Computed values

Within PBE, orthorhombic HfNiSi2 in Pmm2 (at 5 GPa) is found to have a computed energy band gap of 0.00 eV.

A sheet of HfNbSe4 was studied in PBEsol+SOC, where its computed energy band gap equals 0.00 eV.

Within PBE+D3(BJ), rhombohedral Al2TeSe in R3m is found to have a computed energy band gap of 0.90 eV.

Within PBEsol, rhombohedral Li2SbPO6 in R-3 is found to have a computed energy band gap of 2.32 eV.

monoclinic HfTiSn2S8 in C2/m was studied in HSE06, where its computed energy band gap equals 0.95 eV.

Experimentally, unstrained ZrO2 (P21/c) has a band gap of 5.5 eV. baddeleyite (zirconium oxide) (-0.75% biaxial strain in the (010) plane) was studied in HSE06@PBE, where its computed energy band gap equals 5.74 eV.

Within PBE, tetragonal Cu2GaN2I in I-4m2 (on the lattice of Cu2AlN2I) is found to have a computed energy band gap of 0.00 eV.

Within WC, cubic tetranickel nitride in P-43m is found to have a computed energy band gap of 0.00 eV.

monoclinic GeSi2O6 in C2 (+2.4% uniaxial strain along [001], other dimensions held) was studied in HSE06@PBE, where its computed energy band gap equals 6.64 eV.

Within HSEsol, trigonal B2NP in P3m1 is found to have a computed energy band gap of 1.10 eV.

orthorhombic TiRu3O8 in Immm (+1.6% biaxial strain in the (001) plane) was studied in PBE+D2, where its computed energy band gap equals 0.00 eV.

When ZnS (phase not stated) is measured, the band gap is 3.6 eV (300 K). hexagonal zinc(II) sulfide in P6_3mc (started as P63mc (form 1)) was studied in HSE06@PBE, where its computed energy band gap equals 3.41 eV.

In experiments on BiOI (P4/nmm), the band gap is 1.8 eV (PbFCl type, approximate). tetragonal bismuthyl iodide was studied in LDA, where its computed energy band gap equals 1.45 eV.

Ti5NbC3N3 in P3m1 (-3% uniaxial strain along [1-100]) was studied in PBEsol, where its computed energy band gap equals 0.00 eV.

Within rSCAN, orthorhombic HfTa3NbC5 in Imm2 (+1.5% biaxial strain in the (001) plane) is found to have a computed energy band gap of 0.00 eV.

Within PBE+D3(BJ), monoclinic silicon(IV) sulfide in P2_1/c (+1.5% biaxial strain in the (100) plane, other dimensions held) is found to have a computed energy band gap of 3.02 eV.